Calculated properties

[PBEsol0] C2A [Ima2, #46], under 2 GPa: calculated smallest direct gap = 5.999 eV
[r2SCAN+D3(BJ)] auric chloride [P2_1/c, #14]: calculated smallest direct gap = 1.485 eV
[PBEsol] Zn7BeSe7Te [P3m1, #156]: calculated smallest direct gap = 0.464 eV
[LDA] PtSi2O4 [P2_1/c, #14], -2% uniaxial strain parallel to [100]: calculated smallest direct gap = 0.694 eV
[r²SCAN] Na5CuO2Te [P4/mmm, #123], +2.4% [100]/[001] shear strain (remark: doubtful: the cell may not be fully relaxed): calculated smallest direct gap = 2.033 eV
[HSE06+D3(BJ)] C4H3BrN2 [P2_1/c, #14]: calculated smallest direct gap = 4.562 eV
[DSH] SrB2S4 [R-3, #148]: calculated smallest direct gap = 4.845 eV
[RS-DDH] KVCl6 [F-43m], -2% uniaxial strain along [111]: calculated smallest direct gap = 2.743 eV
[HSE06] BaAgSbO4 [P-42c, #112]: calculated smallest direct gap = 3.051 eV, median energy of the optical transitions = 9.754 eV
[WC] Y2SiCrO8 [I-4, #82]: calculated smallest direct gap = 0.989 eV
[HSE06] Rb5LiSbAs [R3m, #160]: calculated smallest direct gap = 1.143 eV, hole mass (harmonic mean over directions) = 1.279 m_e
[HSE12s] Cu3AsS3Se [Cm] (remark: doubtful): calculated smallest direct gap = 0.818 eV
[SCAN0] Cu2InAlS2Se2 [P1, #1], under 3 GPa: calculated smallest direct gap = 2.796 eV
[HSE06] KZnAs [P6_3/mmc, #194]: calculated smallest direct gap = 1.093 eV, hole mass (harmonic mean over directions) = 0.155 m_e
[r2SCAN+rVV10] Sc2Zn2O5 [P-3m1, #164]: calculated smallest direct gap = 3.179 eV
[r²SCAN] RbK2Cu3Bi2 [R-3m, #166]: calculated smallest direct gap = 1.387 eV
[HSE06+D3] CAuClSe [Cmcm], -0.5% biaxial strain in the (010) plane: calculated smallest direct gap = 3.063 eV, hole mass (harmonic mean over directions) = 1.150 m_e
[rev-vdW-DF2] HfTiSnS6 [P3m1, #156]: calculated smallest direct gap = 0.534 eV
[HSE06] t-hafnium(IV) oxide, +0.8% uniaxial strain parallel to [110]: calculated smallest direct gap = 6.401 eV, energy relative to the unstrained cell = 0.966 meV/atom, uniaxial stress, positive in tension = 3.889 GPa; vs experiment: unstrained HfO2 (monoclinic, P21/c): smallest direct gap = 5.61 eV (powder, 300 K, diffuse reflectance)
[HSE12s] Ga3N2P [Cmc2_1, #36]: calculated smallest direct gap = 3.054 eV
[B3PW91] CsNaCd2P2 [P4mm, #99]: calculated smallest direct gap = 1.366 eV
[HSE06] zirconium orthogermanate [P4/nbm, #125], +1% equibiaxial strain in (001): calculated smallest direct gap = 5.358 eV, energy relative to the unstrained cell = 2.894 meV/atom, mean in-plane stress, positive in tension = 4.460 GPa
[PBEsol0] beta-indium(II) selenide [P6_3/mmc, #194], +2% equibiaxial strain in (0001): calculated smallest direct gap = 1.242 eV; vs experiment: InSe (P63/mmc): band gap = 1.34 eV (as the energy of the lowest free exciton, at 17 K, by optical absorption, on a single crystal)
[HSE06] 8H-SiC [P63mc], +3.6% shear strain between [11-20] and [1-100]: calculated smallest direct gap = 3.761 eV, median energy of the optical transitions = 8.875 eV, energy relative to the unstrained cell = 8.520 meV/atom, shear stress = 7.382 GPa; vs experiment: unstrained SiC (3C, F-43m): smallest direct gap = 6.0 eV (298 K)
[SCAN0] NaClF [I4/mmm, #139], -1.6% equibiaxial strain in (110) (remark: doubtful: the cell may not be fully relaxed): calculated smallest direct gap = 4.883 eV
[HSE06] CuHg2GaSe4 [Cm]: calculated smallest direct gap = 0.250 eV
[HSE06+D3] carbon diselenide [P4_2/mnm, #136]: calculated smallest direct gap = 3.234 eV
[HSE06] BeCuGaS3 [Cc, #9]: calculated smallest direct gap = 2.978 eV
[LAK] Hg3BeS2Se2 [Cmm2, #35]: calculated smallest direct gap = 0.765 eV
[PBEsol] calcium thioaluminate [I422, #97]: calculated smallest direct gap = 3.532 eV; vs experiment: CaAl2S4 (Fddd): band gap = 4.63 eV (single crystal, 300 K, optical energy gap)
[HISS] LuInAl2O6 [P4/mmm, #123]: calculated smallest direct gap = 1.853 eV
[HSE06+D3(BJ)] Lu2GeBr2 [P-3m1, #164]: calculated smallest direct gap = 1.072 eV